Task: estimate the r2SCAN+rVV10 result for the 121Sb Mössbauer spectrum of C2H9B7Sb2 (space group Pna21).
Answer: mean isomer shift δ with respect to InSb -2.76 mm/s

Q: What does r2SCAN+U+rVV10 give for trigonal TlSrMnCl6 (space group P-3)?
A: The E(VB) − E(VB−1) in the spin channel of the valence-band maximum is 0.04 eV.

Q: What does r2SCAN give for RaAl2As2O7 (space group R32)?
A: The CBM effective mass is 1.80 m_e.

Task: estimate the r2SCAN result for tetragonal Ag6AlSn (space group P4/mmm).
Answer: Sn 5p orbital occupancy per atom 3.2 and occupied Sn 5p band center relative to the Fermi level -3.30 eV

Q: What does r2SCAN give for tetragonal Ti2Fe2CoRhGa2 (space group P-4m2)?
A: The plasma frequency ωp is 0.68 eV, the root-mean-square Fermi velocity is 2.16 ×10⁵ m/s, the product of electrical resistivity ρ and carrier mean free path λ is 256 ×10⁻¹⁶ Ω m², the lowest plasma frequency ωp is 0.61 eV, the maximum plasma energy ħω_p is 0.72 eV and the ρλ product along the best axis is 226 ×10⁻¹⁶ Ω m².

Q: What does r2SCAN give for tetragonal Ti3NiGa2 (space group P4/mmm)?
A: The average imaginary part of the interband relative permittivity (800–2500 nm) is 33.

Q: What does r2SCAN give for RbFeS2 (space group Immm)?
A: The mean-field estimate of the ordering temperature is 2070 K, the Curie–Weiss temperature is -2460 K, the total magnon bandwidth W_mag is 247 meV and the max. magnon speed is 100 km s⁻¹.
Experimentally, RbFeS2 (C2/c) has a highest magnon energy of 203 meV (roughly, at 4 K, by inelastic neutron scattering, on a powder).

Task: estimate the r2SCAN+rVV10 result for monoclinic K2AuAt (space group P21/m).
Answer: electron density-of-states effective mass 2.3 m_e, conduction-band effective DOS at 300 K 8.6e+19 cm⁻³, ΔE to next CB 0.74 eV, mh* 1.6 m_e, DOS effective mass m*_DOS (holes) 2.8 m_e and effective density of states in the valence band at 300 K 1.2e+20 cm⁻³